Calculations on In2GeTe in I-42d with r2SCANh yield a theoretical minimum vertical gap between the valence and conduction bands of 0.60 eV, a volumetric mass density of 5.50 g/cm3 and a formation energy ΔEcp relative to the most competing phases of -15 meV/atom. With HSE06+D3, we obtain for lithium nitride (Li3N) in #194 a theoretical minimum vertical gap between the valence and conduction bands of 3.40 eV, a volumetric mass density of 1.91 g/cm3 and a formation energy ΔEcp relative to the most competing phases of -418 meV/atom. Experimentally, Li3N (P6/mmm) has a density of 1.27 g/cm³. Calculations on Nd2PbO in I-42d with HSE06 (remark: 4f levels left out) yield a theoretical minimum vertical gap between the valence and conduction bands of 0.23 eV. Calculations on barium yttrium oxide (BaY2O4) in #62 with HSE06 yield a theoretical minimum vertical gap between the valence and conduction bands of 4.86 eV, a theoretical energy gap including spin-orbit interaction of 4.85 eV, a volumetric mass density of 5.81 g/cm3 and a formation energy ΔEcp relative to the most competing phases of -19 meV/atom. With HSEsol, we obtain for CuAu-ordered InGaSb2 a theoretical minimum vertical gap between the valence and conduction bands of 0.44 eV, a theoretical energy gap including spin-orbit interaction of 0.17 eV, a volumetric mass density of 5.75 g/cm3 and a formation energy ΔEcp relative to the most competing phases of 17 meV/atom. As measured, Ga0.5In0.5Sb (alloy, F-43m) has a band gap of 0.34 eV. Calculations on In2SnTe in #122 with HSE06+D3 yield a theoretical minimum vertical gap between the valence and conduction bands of 0.54 eV, a theoretical energy gap including spin-orbit interaction of 0.32 eV, a volumetric mass density of 5.70 g/cm3 and a formation energy ΔEcp relative to the most competing phases of 60 meV/atom. Calculations on tetragonal Na3PS4 in P-421c with HSE06 yield a theoretical minimum vertical gap between the valence and conduction bands of 3.38 eV. In experiments on it, the band gap is 4.05 eV (powder, UV-vis diffuse reflectance). Calculations on indium fluoride (InF3) in #167 with HSE06 yield a theoretical minimum vertical gap between the valence and conduction bands of 6.34 eV. In experiments on it, the band gap is 8.2 eV. With HSE06, we obtain for Rb2BaO2 in #14 a theoretical minimum vertical gap between the valence and conduction bands of 2.92 eV. With HSE06, we obtain for Sb2SeBr in #166 a theoretical minimum vertical gap between the valence and conduction bands of 0.21 eV. With HSE06, we obtain for orthorhombic zinc silicon nitride a theoretical minimum vertical gap between the valence and conduction bands of 5.23 eV. Calculations on GaO in Imm2 with HSE06 yield a theoretical minimum vertical gap between the valence and conduction bands of 2.95 eV. Calculations on alpha-ZnP2O6 in C2/c with HSE06 yield a theoretical minimum vertical gap between the valence and conduction bands of 7.13 eV. Calculations on FeF2 in P42/mnm with HSEsol yield a theoretical minimum vertical gap between the valence and conduction bands of 3.67 eV, a volumetric mass density of 4.38 g/cm3 and a formation energy ΔEcp relative to the most competing phases of -174 meV/atom. In experiments on FeF2 (P42/mnm), the density is 4.28 g/cm³ (rutile). With HSE06, we obtain for NbSeSCl2 in #2 a theoretical minimum vertical gap between the valence and conduction bands of 2.41 eV. With HSEsol, we obtain for Rb2SnO3 in Cmcm a theoretical minimum vertical gap between the valence and conduction bands of 4.02 eV, a theoretical energy gap including spin-orbit interaction of 4.02 eV, a volumetric mass density of 5.03 g/cm3 and a formation energy ΔEcp relative to the most competing phases of -35 meV/atom. Calculations on AlSiTe in #164 with HSE06 yield a theoretical minimum vertical gap between the valence and conduction bands of 2.17 eV. With HSE06, we obtain for CuMgInTe3 in #9 a theoretical minimum vertical gap between the valence and conduction bands of 1.43 eV, a theoretical energy gap including spin-orbit interaction of 1.23 eV, a volumetric mass density of 5.12 g/cm3 and a formation energy ΔEcp relative to the most competing phases of 21 meV/atom. With HSE06, we obtain for Ag2BeSnSe4 in I-4 a theoretical minimum vertical gap between the valence and conduction bands of 1.43 eV. With HSE06, we obtain for Bi2SiO5 in Cmc21 a theoretical minimum vertical gap between the valence and conduction bands of 4.02 eV. With HSE06, we obtain for Hf3SnO8 in #1 a theoretical minimum vertical gap between the valence and conduction bands of 5.37 eV. With HSE06, we obtain for calcium metagermanate perovskite in #62 a theoretical minimum vertical gap between the valence and conduction bands of 3.95 eV and a theoretical energy gap including spin-orbit interaction of 3.87 eV. With HSE06, we obtain for mercury(II) arsenate (Hg3(AsO4)2) in #166 a theoretical minimum vertical gap between the valence and conduction bands of 1.42 eV. Calculations on Ge2VO6 in C2/c with r2SCAN+U yield a theoretical minimum vertical gap between the valence and conduction bands of 1.19 eV and a theoretical energy gap including spin-orbit interaction of 1.14 eV. Calculations on Zr3SiO8 in #121 with HSE06 yield a theoretical minimum vertical gap between the valence and conduction bands of 5.91 eV, a theoretical energy gap including spin-orbit interaction of 5.70 eV, a volumetric mass density of 5.59 g/cm3 and a formation energy ΔEcp relative to the most competing phases of 55 meV/atom. With HSE06, we obtain for InSiS3 in #162 a theoretical minimum vertical gap between the valence and conduction bands of 2.92 eV. Calculations on Au4(SO4)Te in P213 with r2SCAN yield a theoretical minimum vertical gap between the valence and conduction bands of 0.85 eV. Calculations on Ho6WO12 in #148 with HSE06 (remark: 4f levels left out) yield a theoretical minimum vertical gap between the valence and conduction bands of 4.55 eV and a theoretical energy gap including spin-orbit interaction of 4.37 eV. With HSE06, we obtain for Cu2HgSiS4 in #121 a theoretical minimum vertical gap between the valence and conduction bands of 1.59 eV. Calculations on calcium scandium germanate (Ca3Sc2Ge3O12) in #230 with r2SCAN yield a theoretical minimum vertical gap between the valence and conduction bands of 4.33 eV. With HSE06, we obtain for YMoN3 in #15 a theoretical minimum vertical gap between the valence and conduction bands of 3.20 eV and a theoretical energy gap including spin-orbit interaction of 2.98 eV. Calculations on sodium antimony disulfide (NaSbS2) in #12 with HSE06+D3 yield a theoretical minimum vertical gap between the valence and conduction bands of 0.64 eV, a theoretical energy gap including spin-orbit interaction of 0.62 eV, a volumetric mass density of 4.01 g/cm3 and a formation energy ΔEcp relative to the most competing phases of 19 meV/atom. Experimentally, NaSbS2 (C2/c) has an optical gap of 1.73 eV (at room temperature, by diffuse reflectance, on a powder). Experimentally, NaSbS2 (alloy, Fm-3m) has a smallest direct gap of 2.0 eV (film, optical absorption). Experimentally, NaSbS2 (β, NaCl type, high-temperature modification, Fm-3m) has a density of 3.54 g/cm³ (directly measured, not X-ray density).